DFT results

Q: What does DD-RSH-CAM with spin-orbit coupling give for cubic In2Ge2O7?
A: The computed band gap is 4.14 eV.
Experimentally, In2Ge2O7 (C2/m) has a band gap of 4.43 eV.

Q: What does r²SCAN give for a V_N (q = 0) center in terbium niobium nitride TbNb2N4 [Cmcm, no. 63] (N-rich)?
A: The ΔEf is 2.57 eV.

Task: estimate the PBEsol result for W2C [P-31m].
Answer: shear modulus 181 GPa and elastic modulus 465 GPa
In experiments on it, the Young's modulus is 444 GPa (polycrystal, extrapolated to zero porosity from the density dependence).

Q: What does r²SCAN give for the lanthanum lutetium molybdenum oxide La35LuMo6O72 [P1, no. 1]?
A: The net spin moment is 0.00 Bohr magnetons per atom.

Q: What does r²SCAN give for SrCaYBiO6 [P-1, no. 2]?
A: The atomic volume is 14.4 Å^3/atom.

Q: What does r²SCAN+rVV10 give for a V_Te (q = 0) center in ZnInAsTe [Pmn21, no. 31] (Te-rich)?
A: The ΔEf is 3.15 eV.

Task: estimate the r²SCAN+U result for Cs3EuCu4(SO4)8 [P1].
Answer: crystal density 3.77 g/cc

Q: What does RPBE give for the palladium boride Pd5B [P21/c, no. 14]?
A: The E_ads(H) from RPBE is -0.27 eV.

Task: estimate the r²SCAN result for the (010) surface of tin niobium oxide SnNbO4 [Cm, no. 8] (against: water).
Answer: semilocal ionization energy 5.89 eV and semi-local DFT electron affinity (EA) 4.62 eV

Task: estimate the r²SCAN+U+rVV10 result for the (110) surface of Ca2Fe7O11 [C2/m].
Answer: surface energy 1.35 J/m²

Task: estimate the r²SCAN+rVV10 result for the (311) surface of In-Sn-Bi compound In2Sn5Bi2 [C2/m, no. 12].
Answer: workfunction 4.12 eV

Task: estimate the r²SCAN result for the hafnium aluminum tin phosphide Hf36AlSn18P17 [P-3m1, no. 164].
Answer: atomic volume 20.6 Å^3/atom